DFT results

crystal & space group & theory & remark & result & measured \\
\hline
lawrencite (FeCl2) & R-3m & PBEsol+U & on the crystal relaxed again in that, with a U of 3.5 eV on Fe; relaxed again into space group R-3m & ε_inf 3.41 & - \\
tetragonal TbB4 & P4/mbm & HSE06+D3 & - & average volume per atom 9.8 Å³/atom & volume 10.25 Å³/atom (diffraction) \\
wakefieldite (CeVO4) & - & r²SCAN0 & - & m_spin(Ce) 0.95 μB & - \\
C15 ScAl2 & - & BLYP & - & ΔE_f -0.49 eV atom⁻¹ & formation enthalpy -141.6 kJ/mol, or -0.4892 eV/atom (reaction calorimetry) \\